Calculated properties

- Si [No. 136]: optPBE-vdW volume 23 Å³/atom [measured: Si (Fd-3m): volume = 20.02 Å³/atom (298 K, diffraction)]
- TiNb2AlC2 [No. 194], under +1.12% shear between [1-100] and [0001]: r2SCAN mean distance to the nearest neighbour 2.273 Å, shortest distance from Nb to its first shell of neighbours 2.150 Å, longest distance from Nb to its first shell of neighbours 2.165 Å
- GePb6C6Sn [No. 160]: optB88-vdW formation energy 1.2 eV/atom
- BaSrCo4P8 [No. 123], pressurized to 6 GPa: r2SCAN density of states within about 0.4 eV of the Fermi level 0.528 states/eV per atom